GFN1-xTB (tight binding) gives WMoS2Se2 [P-6m2] a computed band gap of 1.35 eV. Measurements on WMoS2Se2 (alloy, P63/mmc) find an optical gap of 1.74 eV (nanostructure, UV-Vis absorbance).

r²SCAN+D3(BJ) gives CdZnCl₂Br₂ [Cm] (+1% (100) biaxial strain) a computed band gap of 3.70 eV.

LDA predicts that BaPbO2S [P4/mmm] (at 10 GPa) has a volume of 17.5 Å³/atom.

PBEsol gives HgMnSSe [Cm] (+4.5% (001) biaxial strain, out-of-plane dimension fixed) a net moment of 0.00 μB/atom.

r²SCAN+D3(BJ) predicts that InGa3S4 [P3m1] has a volume of 22.6 Å³/atom.

MACE-MPA-0 (machine-learned potential) gives PtIr₃GeSi₃ [Pm] (uniaxial [010] strain of +1.6%) a volume of 15.1 Å³/atom.

HSEsol predicts that a 2D slab of AgBiCl₄ has an ionization energy of 7.28 eV.

GFN1-xTB (tight binding) predicts that Co₂NiSi₆ [I4/mmm] (+2.4% (001) biaxial strain) has an energy relative to the unstrained cell of 5.929 meV/atom and a mean in-plane stress, positive in tension of 2.924 GPa.

PBEsol gives TiTaNbMo₃ [Cmm2] (shear strain of +2.25% between the [001] and [010] directions) a density of states within about 0.2 eV of the Fermi level of 0.962 states/eV per atom.

PBEsol predicts that M'-YTaO4 [P2/c] (+2.4% biaxial strain in the (001) plane) has a mean electron mass of 1.69 m_e.

PBE+D3(BJ) gives alpha-sodium metaaluminate a mean electronic relative permittivity of 2.991, a long-wavelength refractive index (mean over directions) of 1.730 and a birefringence (extraordinary less ordinary index) of -0.062. In experiments on NaAlO2 (Pna21), the refractive index is 1.566 (at 589 nm).

PET-OMat-S (machine-learned potential) predicts that Co₃Al₅ [Pm] (-2% (001) biaxial strain) has an energy relative to the unstrained cell of 9.516 meV/atom and a mean in-plane stress, positive in tension of -6.021 GPa.

MACE-MPA-0 (machine-learned potential) predicts that vanadium aluminum carbide MAX phase [P6₃/mmc] has a volume of 12.1 Å³/atom.

r²SCAN gives Ni₂AuAgF₇ [Imma] a largest spin moment on one atom of 1.850 μB.

PBE+D3(BJ) predicts that Mo₄S₃Se₄Te [Pm] (uniaxial [010] strain of +0.5%) has a lattice constant a of 5.621 Å, a lattice constant b of 3.271 Å, a lattice constant c of 12.61 Å, a density of 6.612 g/cm³, a mean distance to the nearest neighbour of 2.469 Å and a shortest distance from Se to its first shell of neighbours of 2.523 Å.

PET-OMat-S (machine-learned potential) predicts that NbW3C2N2 [Pmm2] (-2% biaxial strain in the (001) plane) has a volume of 10.4 Å³/atom.